First-principles data

With r2SCAN, we obtain for O6Pb2SnTi (space group P4mm) (remark: doubtful: it includes the strain energy of another functional's geometry) an E_form of -2.14 eV atom⁻¹.

Calculations on LiZnC12 (space group P6/mmm) (+1.6% biaxial strain in the (11-20) plane) with PBEsol yield an electronic DOS in a window of about ±0.4 eV centered on the Fermi energy of 0.135 states/eV per atom.

Calculations on Al5CuTaW (space group P4/mmm) with SevenNet-l3i5 (machine-learned potential) yield an average volume per atom of 15.0 Å^3/atom.

Calculations on As2MgSn (space group P3m1) with r2SCAN yield an electronic DOS in a window of about ±0.2 eV centered on the Fermi energy of 0.071 states/eV per atom.

With HSE06@PBE, we obtain for ordered Hf0.25Zr0.75O2 (space group Amm2) (-3% biaxial strain in the (001) plane) a calculated bandgap of 6.32 eV.

Calculations on epsilon-CoSi (+0.5% biaxial strain in the (001) plane) with PET-OMat-S (machine-learned potential) yield an average volume per atom of 10.9 Å^3/atom.

With PBEsol, we obtain for As2BGa (space group R3m) a calculated bandgap of 0.21 eV.

Calculations on Si7C3 (space group R3m) with PET-OMAD-S (machine-learned potential) yield a Debye temperature derived from elastic moduli of 660.3 K.

With PBEsol, we obtain for AuNiSn2 (space group P-3m1) (on the lattice of PdNiSn2) an electronic DOS in a window of about ±0.2 eV centered on the Fermi energy of 0.400 states/eV per atom and an average electron speed at the Fermi level of 7.955 10⁵ m/s.

With rev-vdW-DF2, we obtain for ordered Ta0.5Nb0.5P (space group Pmm2) (+3.6% shear strain between [001] and [010]) (remark: doubtful) an average electron speed at the Fermi level of 3.096 10⁵ m/s.

Calculations on O2Si (space group P1) (-2% biaxial strain in the (001) plane) with Tersoff (force field) yield an average volume per atom of 18.3 Å^3/atom. When unstrained O2Si (P1) is measured, the volume is 14.74 Å³/atom (diffraction).

Calculations on Ge2N4Si (space group Cc) (+2.25% shear strain between [010] and [001]) with PBEsol yield an effective mass of electrons of 0.30 m0.

Calculations on AsGa with GFN1-xTB (tight binding) yield an average volume per atom of 24.1 Å^3/atom. In experiments on it, the volume is 22.59 Å³/atom (diffraction).

With PET-MAD-S 1.6 (machine-learned potential), we obtain for Ge3PdPt5 (space group Amm2) (at 4 GPa) an average volume per atom of 15.2 Å^3/atom.

With MACE-MPA-0 (machine-learned potential), we obtain for LaGa3 (space group Pm-3m) a G_VRH of 39.23 GPa, an aggregate Young's modulus Y (VRH) of 95.46 GPa, an elastic constant C11 of 100.0 GPa, an elastic constant C12 of 34.23 GPa, an elastic constant C44 of 44.13 GPa and a polycrystalline Poisson's ratio ν (Hill average) of 0.217.

With PBE, we obtain for Ge5S2Se3 (space group C2/m) (at 0.5 GPa) an average volume per atom of 21.6 Å^3/atom.